Ni4Se3O in I-42m was studied in AM05, where its DOS within ~0.4 eV of EF equals 0.888 states/eV per atom.
Within revTPSS, ordered Cd0.25Mg0.75Se in Pmm2 is found to have a calculated band-gap energy of 2.13 eV.
Ni2In3 in P-3m1 (-1% biaxial strain in the (11-20) plane) was studied in PET-OMAD-S (machine-learned potential) (remark: without LO-TO splitting), where its maximum zone-center phonon frequency (no LO-TO splitting) equals 229 1/cm.
Within hybrid DFT (HSE06), Zn3La2 in P-3m1 is found to have a calculated band-gap energy of 0.00 eV.
SnZnAu2Te4 in I-4 (cell parameters taken from Au2ZnGeTe4) was studied in DFT (PBEsol) (remark: without LO-TO splitting), where its maximum zone-center phonon frequency (no LO-TO splitting) equals 194 1/cm.
Within DFT (PBEsol), Al2GaSc3N6 in P-3m1 is found to have an ε(0) of 35.2.
Within DFT (PBEsol), chalcopyrite zinc germanium diphosphide (under biaxial strain of -1% in the (110) plane) is found to have a lowest zone-centre optic mode frequency (negative when imaginary) of 91.25 1/cm.
Cu2W in I4/mmm was studied in DFT (PBEsol), where its enthalpy of formation equals 0.24 eV atom⁻¹.
Within DFT (PBEsol), ordered In0.6Al0.4P0.8Sb0.2 in Imm2 is found to have a Voigt–Reuss–Hill shear modulus of 33.07 GPa, a polycrystalline Young's modulus (Hill) of 85.27 GPa, a ν (Hill average) of 0.289, a Vickers hardness (empirical model) of 4.994 GPa and a polycrystalline longitudinal elastic wave velocity vl of 5.095 km/s.
Within DD-RSH-CAM, MgAlBF8 in Cm is found to have a calculated band-gap energy of 15.04 eV.
Within HISS+SOC, ZnMg5Te6 in P-31m (under uniaxial strain of +1% in the [0001] direction) is found to have an atomic volume of 25.8 Å^3/atom.
Within TASK, Al2PAs in R-3m is found to have a harmonic mean of the directional hole effective masses of 0.194 m_0.
Cu4AgZr in F-43m was studied in DFT (LDA) (remark: doubtful: it includes the strain energy of another functional's geometry), where its enthalpy of formation equals -0.18 eV atom⁻¹.
Within r2SCAN+D3(BJ)-ATM, InCdRbBr6 in P312 (cell parameters taken from RbCdInCl6) is found to have a calculated band-gap energy of 3.33 eV.
Within r2SCAN-L, Al2Ga2N3Sb in P3m1 (at 5 gigapascals) is found to have a DOS within ~0.2 eV of EF of 0.137 states/eV per atom.
Within DFT (r2SCAN), BaPb3O4 in I4mm is found to have a cell length a of 5.855 Å, a mass per unit volume of 7.988 g cm⁻³, an average nearest-neighbour interatomic distance of 2.339 Å, a shortest Ba–X distance (X in the first shell) of 2.553 Å and a first-shell Ba bond distance (max.) of 2.553 Å.
Within DD-PBE0, CaSnO3 (calcium metastannate) in Cmcm is found to have a calculated band-gap energy of 4.82 eV. When CaSnO3 (Pnma) is measured, the band gap is 4.4 eV (powder, diffuse reflectance).
In2IBr in P-1 was studied in HSE06+D3(BJ) (remark: doubtful: it relaxed to a cell whose proportions differ from the given one's by over 8%), where its atomic volume equals 37.4 Å^3/atom.
Within HSE12s, Nb2PdS4Se2 in C2/m (uniaxial strain ∥ [010]: +1%, transverse dimensions constant) is found to have a DOS within ~0.2 eV of EF of 0.129 states/eV per atom.
Zr6InGa in Pm-3 was studied in DFT (r2SCAN), where its DOS within ~0.2 eV of EF equals 1.057 states/eV per atom.
Within DFT (r2SCAN), Cu5Co in P4/mmm (uniaxial strain ∥ [001]: +2.25%, transverse dimensions constant) is found to have a DOS within ~0.2 eV of EF of 0.391 states/eV per atom, a spin polarisation of the electronic states near the Fermi level of -31.96 %, a maximum site-projected spin moment of 1.973 Bohr magnetons, a total energy per atom referenced to zero strain of 3.766 meV atom⁻¹ and a uniaxial stress (tension positive) of 4.644 GPa.
Within DFT (PBEsol), B2 HfCo in Pm-3m (remark: not the ground state) is found to have an atomic volume of 15.0 Å^3/atom. Experimentally, it has a volume of 15.84 Å³/atom (diffraction).
vacancy-ordered double perovskite Cs2PtCl6 in Fm-3m (at 2 GPa) was studied in PET-OMat-S (machine-learned potential), where its atomic volume equals 28.4 Å^3/atom. Experiment gives Cs2PtCl6 (Fm-3m) at ambient pressure a volume of 29.41 Å³/atom (diffraction).
AgCoB in P4/nmm (on the lattice of MgCoB) was studied in hybrid DFT (HSE06), where its DOS within ~0.2 eV of EF equals 0.338 states/eV per atom.